Within HISS, a neutral Te vacancy in a sheet of RhTeBr (36-atom cell) (remark: doubtful: a hybrid seldom loses a moment, so this one has probably kept a false state from its start) is found to have a calculated widest gap near the Fermi level of 0.769 eV, a calculated gap between filled and empty levels of 0.769 eV, a net spin moment of the cell of 0.000 μB and a largest spin moment on one atom of 0.815 μB.
LaCrCl₃F₃ [Fmm2, #42] was studied in optPBE-vdW (remark: doubtful: the cell and its end members may not have kept one structure), where its energy of mixing from LaCrF6 and LaCrCl6 in the Fm-3m structure equals -5.700 meV/atom.
Within HSE06, the (0 0 1) facet of V₄Rh [C2/m, #12] (15.7 Å film) is found to have a calculated band gap of 0.0 eV.
Within HSE06, Zn replacing Cu in orthorhombic SrCuO₂ (1 in 8) is found to have a density of states within about 0.4 eV of the Fermi level of 0.165 states/eV per atom.
Within r2SCAN+SOC, the (0 0 1) facet of SrIrIn₂ [Cmcm, #63] (12.1 Å film) is found to have a work function of 3.8 eV.
Mg2HgZnS4 [R3m] was studied in r2SCAN+rVV10, where its energy of formation equals -1.1 eV per atom.
The (0 1 0) facet of Ga₃Al₂N₂P₃ [Cm, #8] (3.6 Å film) was studied in r²SCAN, where its surface energy equals 0.7 J/m².
A neutral Rb self-interstitial in Rb₃RhF₆ [P1̄, #2] (30-atom cell, from the pure elements) was studied in r²SCAN, where its defect formation energy equals -0.5 eV.
MgMnGe [P4/nmm, #129] was studied in LDA, where its density of states within about 0.2 eV of the Fermi level equals 0.525 states/eV per atom, its spin polarisation near the Fermi level equals -25.62 % and its largest spin moment on one atom equals 2.346 μB. Experimentally, it has an ordered moment of 2.9 μB (powder, for Mn, 2 K, neutron diffraction).
Ba3CaTe4 [P2/c] was studied in PBEsol, where its calculated widest gap near the Fermi level equals 1.407 eV and its calculated gap between filled and empty levels equals 1.407 eV.
Within PBEsol, the (1 1 0) facet of NiAlP [F4̄3m, #216] (11.5 Å film) is found to have a density of states within about 0.2 eV of the Fermi level of 0.206 states/eV per atom.
Within vdW-DF-cx+SOC, the (101̄1) facet of Mn₃Sb₂ [R3̄m, #166] (4.5 Å film) (remark: doubtful: it includes the strain energy of another functional's geometry) is found to have a surface energy of 1.0 J/m².
Y replacing La in La₂FeSnO₆ [R3̄, #148] (1 in 6) was studied in r²SCAN (remark: not the ground state), where its net spin moment of the cell equals 12 μB and its largest spin moment on one atom equals 3.568 μB.
Fe₃Sn [P6₃/mmc, #194] was studied in MACE-MPA-0 (machine-learned potential), where its energy of formation equals 0.1 eV per atom.
Within HSE06, the (101̄0) facet of AlSnO₃ [P3̄1m, #162] (8.6 Å film) is found to have an electron affinity of 4.4 eV.
A (112̄0)-oriented film of ruthenium monoboride (RuB) (about 7 Å thick, with Co for the outermost Ru) was studied in PBEsol, where its work function equals 4.5 eV.
Within HSE06, Ta3Nb2 [I4/mmm] is found to have a density of states within about 0.4 eV of the Fermi level of 1.138 states/eV per atom.
The (1 0 0) facet of Cd₂ZnTe₃ [C2, #5] (20.2 Å film) was studied in HISS+SOC, where its calculated band gap equals 2.0 eV.
Y replacing Sc in Ca₂ScOsO₆ [P2₁/c, #14] (1 in 4) was studied in PBEsol (remark: not the ground state; doubtful), where its net spin moment of the cell equals 11.79 μB.
Within rVV10, Pb replacing B in h-boron nitride (1 in 24) is found to have a substitution energy of 7.9 eV.
The (112̄0) facet of Hf₂ZrVN₄ [R3m, #160] (4.7 Å film) was studied in r²SCAN, where its surface energy equals 2.8 J/m².
Sb replacing Ge in germanium disulphide (GeS₂) [I4̄2d, #122] (1 in 16) was studied in PBEsol, where its net spin moment of the cell equals 1 μB and its largest spin moment on one atom equals 0.114 μB.
Mn replacing Mg (next to 12 Mg) in Mg₇Sb [Fm3̄m, #225] (1 in 28) was studied in SOGGA, where its density of states within about 0.4 eV of the Fermi level equals 0.440 states/eV per atom, its spin polarisation near the Fermi level equals -11.23 %, its net spin moment of the cell equals 3.584 μB and its largest spin moment on one atom equals 3.636 μB.
The (3 1 1) facet of L12 Pd₃Sn [Pm3̄m, #221] (6.0 Å film) was studied in HSE06, where its calculated band gap equals 0.0 eV.
Within v2-sregTM, the (0 1 0) facet of Ni₄InSb [Cmcm, #63] (8.7 Å film) is found to have a work function of 4.1 eV.
The (1 0 1) facet of Ti₂Rh₄Ni₂B [I4/mmm, #139] (4.4 Å film) was studied in r²SCAN, where its surface energy equals 2.3 J/m².
I replacing S (next to 3 W) in WMoS₂Te₂ [P2₁/m, #11] (1 in 8) was studied in optB88-vdW (remark: doubtful: it includes the strain energy of another functional's geometry), where its substitution energy equals 0.9 eV.
Within r²SCAN, a neutral Pt vacancy in Y₇Pt₂Se₂ [Imm2, #44] (33-atom cell) is found to have a mean outward shift of the defect site's first shell of neighbours of -0.026 Å and a largest shift of a host atom of 0.136 Å.
Within r²SCAN, the (1 1 0) facet of EuHg [Pm3̄m, #221] (5.4 Å film) is found to have a work function of 2.9 eV.
Neutral O at an interstitial site in Ni₆Zn₂Ge [P6̄2m, #189] (27-atom cell) was studied in r2SCAN+rVV10, where its density of states within about 0.4 eV of the Fermi level equals 0.784 states/eV per atom.
Within PET-OMat-S+D3(BJ) (machine-learned potential), ZnCd3Hg6S4Te6 [Pm] is found to have an energy of formation of -0.3 eV per atom.
Within r2SCAN+rVV10, a neutral Ti vacancy in TiFe₂Al [P4/mmm, #123] (32-atom cell) (remark: doubtful) is found to have a density of states within about 0.4 eV of the Fermi level of 0.617 states/eV per atom, a spin polarisation near the Fermi level of -9.90 %, a net spin moment of the cell of 19.9 μB and a largest spin moment on one atom of 2.514 μB.